Simulation summary

Mn2Zn4As2Te3 (I-4m2, #119) | r²SCAN+rVV10 | net moment: 0.00 μB/atom
TaSn2 (Fddd, #70) | DFT-r2SCAN | energy of formation: 0.01 eV/atom
Mn2Pd4GaSb (R-3m, #166) | DFT-r2SCAN | density: 9.64 g/cm³ | energy above competing phases: 44 meV/atom | cohesive energy: 4.04 eV/atom | states at Fermi level: 0.38 per eV per atom
RbGdO2 (R-3m, #166) | DFT-r2SCAN | volume: 17.7 Å³/atom; vs observed: volume 17.79 Å³/atom (diffraction)
CsMg2Zn2P3 (Pmmm, #47) | DFT-HSE06 | calculated least direct gap: 1.80 eV
KIrS2 (R-3m, #166) | DFT-PBE | density: 6.02 g/cm³ | energy above competing phases: -78 meV/atom | cohesive energy: 4.30 eV/atom
Cr(SO4)F (P4/n, #85) | r²SCAN+U | density: 3.71 g/cm³
Hg5Te2Br12 (P1) | DFT-HSE06 | calculated least direct gap: 2.40 eV
MnWO3F3 (P1, #1) | r²SCAN+U | shear modulus: 40.9 GPa | Young's modulus: 85.5 GPa
LiUCu2P2 (P-3m1, #164) | DFT-PBE | net moment: 0.46 μB/atom
trifluorosilane (Cmc2_1, #36) | r²SCAN+D4 | energy of formation: -2.55 eV/atom
cobalt monoboride (I4_1/amd, #141) | DFT-r2SCAN | largest atomic moment: 0.34 μB | magnetisation: 0.23 T | size of the spin polarisation at Fermi level: 26 % | lead of parallel spins over the best other order: 6.6 meV per magnetic atom
Y2Co2Ni15 (P6_3/mmc, #194) | DFT-r2SCAN | largest atomic moment: 1.95 μB | magnetisation: 0.57 T | size of the spin polarisation at Fermi level: 72 % | lead of parallel spins over the best other order: 18 meV per magnetic atom
Na2FeO3 (C2, #5) | DFT-r2SCAN (remark: the magnetic order is undecided) | largest atomic moment: 3.82 μB | magnetisation: 0.00 T | lead of parallel spins over the best other order: -31 meV per magnetic atom
Si2F7 (C2/m, #12) | r²SCAN+D4 | energy of formation: -3.27 eV/atom
PrIrSi3 (I4mm, #107) | DFT-PBE | bulk modulus: 126 GPa